orthorhombic LiYAgP2 (space group Pmmm) ([010] axis strained uniaxially by -2%) was studied in DFT-PBEsol (remark: doubtful), where its unit cell dimension c equals 5.628 Å, its minimum first-shell distance around P equals 2.239 Å and its longest P bond length in the first coordination shell equals 2.239 Å.
trigonal ordered In0.5Ga0.5As0.5Sb0.5 (space group P3m1) (+1.6% (10-10) biaxial strain) was studied in DFT (LDA), where its unit cell dimension c equals 7.175 Å, its mass density equals 5.635 g/cc, its mean nearest-neighbour (NN) spacing equals 2.591 Å, its minimum first-shell distance around In equals 2.628 Å, its longest In bond length in the first coordination shell equals 2.720 Å and its ε⊥ (normal to the (10-10) plane) equals -1.310 %.
rhombohedral AgBiSeTe (space group R3m) (-2.4% (11-20) biaxial strain) was studied in DFT-PBEsol, where its unit cell dimension c equals 18.59 Å, its mass density equals 7.003 g/cc, its mean nearest-neighbour (NN) spacing equals 2.752 Å, its minimum first-shell distance around Te equals 2.785 Å, its longest Te bond length in the first coordination shell equals 2.832 Å and its ε⊥ (normal to the (11-20) plane) equals 2.539 %.
Within DFT (r2SCAN), trigonal Ta6CN2 (space group P312) (-1.6% (10-10) biaxial strain) is found to have a unit cell dimension c of 4.843 Å, a mass density of 15.74 g/cc, a mean nearest-neighbour (NN) spacing of 2.132 Å, a minimum first-shell distance around C of 2.137 Å, a longest C bond length in the first coordination shell of 2.168 Å and an ε⊥ (normal to the (10-10) plane) of 1.218 %.
Within DFT (r2SCAN), tetragonal LaYCu2Sb4 (space group P4mm) ([100] axis strained uniaxially by -2.4%) is found to have a unit cell dimension c of 10.45 Å, a mass density of 7.337 g/cc, a mean nearest-neighbour (NN) spacing of 2.877 Å, a minimum first-shell distance around Y of 3.175 Å, a longest Y bond length in the first coordination shell of 3.361 Å and a mean lateral strain ε_lat of 0.837 %.
moschelite (HgI) ([100] axis strained uniaxially by +1.5%) was studied in r²SCAN+D3(BJ), where its unit cell dimension c equals 11.77 Å, its mass density equals 7.570 g/cc, its mean nearest-neighbour (NN) spacing equals 2.696 Å, its minimum first-shell distance around Hg equals 2.626 Å, its longest Hg bond length in the first coordination shell equals 2.766 Å and its mean lateral strain ε_lat equals -0.700 %. In experiments on unstrained HgI (tetragonal, I4/mmm), the density is 7.7 g/cm³ (X-ray density). In experiments on unstrained HgI (I4/mmm), a = 4.94, c = 11.63 Å.
Within DFT-PBE, K2NiF4-type Sr2RuO4 ([100] axis strained uniaxially by -1%) is found to have a unit cell dimension c of 12.94 Å, a mass density of 5.826 g/cc, a mean nearest-neighbour (NN) spacing of 2.130 Å, a minimum first-shell distance around Sr of 2.456 Å, a longest Sr bond length in the first coordination shell of 2.744 Å and a mean lateral strain ε_lat of 0.323 %. When unstrained Sr2RuO4 (K2NiF4 type, I4/mmm) is measured, a = 3.87, c = 12.74 Å and the density is 5.911 g/cm³.
Within DFT-PBEsol, Cu2ZnO4 (space group I41/amd) (-1% biaxial strain in the (100) plane) is found to have a unit cell dimension c of 10.29 Å, a mass density of 5.669 g/cc, a mean nearest-neighbour (NN) spacing of 1.853 Å, a minimum first-shell distance around Cu of 1.833 Å, a longest Cu bond length in the first coordination shell of 1.837 Å and an ε⊥ (normal to the (100) plane) of 0.528 %.
Within DFT-PBE, trigonal HfMoN2 (space group P-3m1) (-0.8% (10-10) biaxial strain) is found to have a unit cell dimension c of 5.761 Å, a mass density of 11.50 g/cc, a mean nearest-neighbour (NN) spacing of 2.221 Å, a minimum first-shell distance around Mo of 2.209 Å, a longest Mo bond length in the first coordination shell of 2.211 Å and an ε⊥ (normal to the (10-10) plane) of 0.573 %.
Within DFT-PBEsol, rhombohedral Au6CdZrSe6 (space group R3) (+1.5% (0001) biaxial strain) (remark: doubtful) is found to have a unit cell dimension c of 19.53 Å and an ε⊥ (normal to the (0001) plane) of -1.028 %.
NiAs-type MoN (space group P63/mmc) (+4.5% uniaxial strain along [11-20]) was studied in DFT-PBEsol, where its unit cell dimension c equals 5.587 Å, its mass density equals 9.113 g/cc, its mean nearest-neighbour (NN) spacing equals 2.162 Å, its minimum first-shell distance around N equals 2.162 Å, its longest N bond length in the first coordination shell equals 2.177 Å and its mean lateral strain ε_lat equals -1.086 %. As measured, unstrained MoN (hexagonal) has a density of 9.18 g/cm³ (theoretical (full) density).
Within rev-vdW-DF2, orthorhombic SnSe (space group Pnma) (remark: doubtful) is found to have a unit cell dimension c of 4.439 Å. When it is measured, a = 11.497, b = 4.151, c = 4.452 Å (powder XRD, on the paper's own axes).
rhombohedral LiAg3H4F8 (space group R-3m) (pressure: 6 GPa) was studied in DFT-PBEsol (remark: doubtful), where its unit cell dimension c equals 13.81 Å.
TiOsAs (space group P31m) was studied in DFT-PBEsol (remark: doubtful: the cell's symmetry or starting geometry may have kept it from a lower structure), where its unit cell dimension c equals 3.801 Å.
famatinite-type Cu3AsSe4 ([100] axis strained uniaxially by +3%) was studied in DFT (r2SCAN), where its unit cell dimension c equals 10.92 Å, its mass density equals 5.599 g/cc, its mean nearest-neighbour (NN) spacing equals 2.399 Å, its minimum first-shell distance around As equals 2.460 Å, its longest As bond length in the first coordination shell equals 2.460 Å and its mean lateral strain ε_lat equals -1.139 %. As measured, unstrained Cu3AsSe4 (I-42m) has a density of 5.61 g/cm³. As measured, unstrained Cu3AsSe4 (tetragonal, sphalerite-like, I-42m) has a = 5.57, c = 10.957 Å.
Sn3PO4F3 (space group R3) (+1.6% uniaxial strain along [1-100]) was studied in DFT-PBE, where its unit cell dimension c equals 4.715 Å, its mass density equals 4.031 g/cc, its mean nearest-neighbour (NN) spacing equals 1.865 Å, its minimum first-shell distance around F equals 2.118 Å, its longest F bond length in the first coordination shell equals 2.342 Å and its mean lateral strain ε_lat equals -0.259 %. When unstrained Sn3PO4F3 (R3) is measured, a = 11.87, c = 4.69 Å (diffraction).